DFT results

| compound | symmetry | case | theory | remark | result | experimental value |
|---|---|---|---|---|---|---|
| hexagonal Rh3Sn | P63/mmc | (10-10) surface, 14.5-Å-thick slab | PBEsol | doubtful | mean density of states in a window of roughly ±0.2 eV centred on EF 0.851 states/eV per atom | - |
| MgZn2Sn5O8 | Pmm2 | - | r2SCAN | doubtful: it includes the strain energy of another functional's geometry | energy relative to the composition-weighted average of Mg3Sn5O8 and Zn3Sn5O8 in their P4mm forms -0.619 meV/atom | - |
| trigonal Zr3SSe4Te | P3m1 | P_S center, 1-in-4 replacement | r²SCAN+rVV10 | doubtful: the average over energy may be far from the value at the Fermi level itself, and can even change the other way | mean density of states in a window of roughly ±0.4 eV centred on EF 0.116 states/eV per atom | - |
| monoclinic NaGaTe2 | C2/m | - | r2SCAN | - | unit-cell parameter a 7.107 angstrom; lattice constant b 4.104 angstrom; lattice parameter c 7.931 angstrom; crystal density 5.234 g/cm³; mean distance to the closest neighbouring atom 2.944 angstrom; average nearest-neighbor distance around Na (CN = 6) 3.234 angstrom | - |
| tetragonal TiMnO4 | I-4m2 | (100) surface, 7.4-Å-thick slab | PBEsol | - | highest spin moment of any atom 2.305 Bohr magnetons | - |
| trigonal LaY2Ga6 | P-31m | Al_Ga center, 1-in-18 replacement | r²SCAN+SOC | doubtful: it includes the strain energy of another functional's geometry | substitution energy E_sub 0.38 eV | - |
| PtAg2Cu3 | Pmmm | (110) surface, 8.8 Å film | r2SCAN | - | mean density of states in a window of roughly ±0.2 eV centred on EF 0.347 states/eV per atom | - |
| rhombohedral Ti2Te3 | R-3 | V_Ti⁰ center (8-fold site), supercell of 30 atoms, under tellurium-rich conditions | r²SCAN+SOC | doubtful: it includes the strain energy of another functional's geometry | defect formation enthalpy ΔHf -0.97 eV | - |
| orthorhombic RhCu5Al6 | Cmmm | (010) surface, 12.6-Å-thick slab | HSE06 | - | computed electronic band gap 0.00 eV | - |
| Pd3Bi2S2 | I213 | neutral Bi vacancy, 28-atom cell | r2SCAN | - | mean density of states in a window of roughly ±0.4 eV centred on EF 0.278 states/eV per atom | - |
| tetragonal SrMgPt2Sn | I-4m2 | (100) surface, 8.7-Å-thick slab | r²SCAN+D3(BJ)+SOC | - | workfunction 3.62 eV | - |
| tetragonal Sc3Ru2Ga | P4/mmm | - | PET-OMAD-S (machine-learned potential) | - | G_Hill 59.08 GPa; modulus of elasticity (Hill average) 151.6 GPa; second-order elastic constant C11 221.7 GPa; second-order elastic constant C12 68.74 GPa; second-order elastic constant C13 76.79 GPa; second-order elastic constant C33 168.1 GPa | - |
| orthorhombic Sr3Sn2GeF18 | Immm | - | mBEEF | - | me* 0.72 m0 | - |
| trigonal CuGaTe2 (copper gallium telluride) | P3m1 | (11-20) surface, 8.5-Å-thick slab | PBEsol | - | ionisation energy 4.73 eV | - |
| rhombohedral MnGeTe3 | R-3 | - | HSE06 | - | mean density of states in a window of roughly ±0.2 eV centred on EF 0.312 states/eV per atom; spin polarization near EF 99.99 %; highest spin moment of any atom 4.436 Bohr magnetons | - |
| Zr5Pb3As | P63/mcm | neutral Pb-on-Zr antisite (7-fold site), 36-atom cell | HSE06 | - | mean density of states in a window of roughly ±0.4 eV centred on EF 0.420 states/eV per atom | - |
| tetragonal ZrGaSe | P4/nmm | P_Se center, 1-in-8 replacement | SCAN | doubtful: it includes the strain energy of another functional's geometry | substitution energy E_sub 0.61 eV | - |
| tetragonal Ca2Cu3AlGe4 | P-4m2 | Cu_Ge⁰ center (site 1 of 3), 30-atom supercell | r2SCAN | - | largest host-atom relaxation distance 0.134 angstrom | - |
| monoclinic Y3Pd4Ga4 | C2/m | Ga_Pd⁰ center (9-fold site), 33-atom supercell, elemental reference states | PBEsol | - | defect formation enthalpy ΔHf 0.40 eV | - |
| Ti7Nb3 | C2/m | (110) surface, 13.0 Å film | HSE06 | - | mean density of states in a window of roughly ±0.2 eV centred on EF 0.947 states/eV per atom | - |
| tetragonal NbRhCoGa | I-4m2 | Nb_Rh⁰ center, 32-atom supercell | PBEsol | - | mean density of states in a window of roughly ±0.4 eV centred on EF 0.635 states/eV per atom | - |
| orthorhombic Zn2TaN3 | Cmc21 | (100) surface, 4.9-Å-thick slab | HISS | - | computed electronic band gap 3.67 eV | Zn2TaN3 (alloy, P63mc): band gap = 2.4 eV (film, UV-Vis absorption) |
| cubic double perovskite strontium aluminum tantalate | - | Gd_Ta center, 1-in-4 replacement | PBEsol | - | total spin magnetic moment of the cell 5 Bohr magnetons; highest spin moment of any atom 6.484 Bohr magnetons | - |
| tetragonal CaIrFeGe2 | I-4m2 | Cu_Fe center, 1-in-5 replacement | r2SCAN | - | substitution energy E_sub -0.18 eV | - |